At the HSE06@PBE level, AlB3N3P (Imm2) shows a computed electronic band gap of 1.90 eV.
At the r2SCAN level, orthorhombic ordered InTe0.5S0.5 (#69) (+0.8% uniaxial strain along [001]) shows a computed electronic band gap of 0.24 eV.
According to PBEsol, alpha-lead fluoride has a computed electronic band gap of 4.19 eV. As measured, PbF2 (CaF2 type, Fm-3m) has a band gap of 5.0 eV (approximate).
According to PBE+D3(BJ), trigonal Sn2PtS5Se (#156) (+1% uniaxial strain along [0001], other dimensions held) has a computed electronic band gap of 0.48 eV.
According to HSE06, hexagonal AlBN2 (#187) has a computed electronic band gap of 3.58 eV.
At the HSEsol level, trigonal ordered Ga0.5Al0.5As (#156) (-0.8% biaxial strain in the (0001) plane) shows a computed electronic band gap of 1.57 eV.
At the HSE06@PBE level, WMo3O12 (Pm) shows a computed electronic band gap of 2.92 eV.
According to HSE06@PBE, MgPbSSe (R3m) (-2.4% biaxial strain in the (11-20) plane, other dimensions held) has a computed electronic band gap of 1.11 eV.
At the HSE03 level, an atomically thin sheet of BiAsSeTe2 (on the lattice of BiInSeTe2) shows a computed electronic band gap of 0.69 eV.
According to PBE0@PBE, cubic Ca2AlBiO6 (#225) (at 6 GPa) has a computed electronic band gap of 3.48 eV.
At the PBE0 level, rhombohedral boron phosphide (#166) shows a computed electronic band gap of 2.13 eV. Experimentally, BP (F-43m) has a band gap of 2.1 eV.
According to rev-vdW-DF2, trigonal ordered MoSe0.5Te1.5 (#156) (+0.75% biaxial strain in the (0001) plane) has a computed electronic band gap of 0.52 eV.
According to PBEsol, InAlSb2 (Cm) (+2% uniaxial strain along [001], other dimensions held) has a computed electronic band gap of 0.31 eV.
According to HSE06, orthorhombic ordered GeZr0.5Hf0.5O3 (#25) has a computed electronic band gap of 2.34 eV.
According to WC, cubic CdPt7 (#225) has a computed electronic band gap of 0.00 eV.
At the PBEsol level, hexagonal La3Ag (#194) (at 3 GPa) shows a computed electronic band gap of 0.00 eV.
At the r2SCAN level, Nb2CN (Pm) (-1% biaxial strain in the (100) plane) shows a computed electronic band gap of 0.00 eV.
At the LAK level, tetragonal ordered PbHf0.5Zr0.5O3 (#99) (+0.8% biaxial strain in the (110) plane) shows a computed electronic band gap of 2.79 eV.
According to PBE, an atomically thin sheet of Sc2SeTe2 has a computed electronic band gap of 0.37 eV.
At the LDA level, Rb2Ca2AsSb (P4mm) (+1% biaxial strain in the (001) plane) shows a computed electronic band gap of 1.47 eV.
According to WC, Ru5Pt (Pmmn) (+1.5% biaxial strain in the (001) plane) has a computed electronic band gap of 0.00 eV.
According to PBE, an atomically thin sheet of TaRhSe4 (remark: doubtful: the result may owe much to the strain of another method's geometry) has a computed electronic band gap of 0.00 eV.
At the PBE level, monoclinic ordered In0.5Ga1.5NAs (#6) (at 4 GPa) shows a computed electronic band gap of 0.00 eV.
At the GFN1-xTB (tight binding) level, orthorhombic ordered W0.25Mo0.75Se2 (#44) shows a computed electronic band gap of 1.37 eV.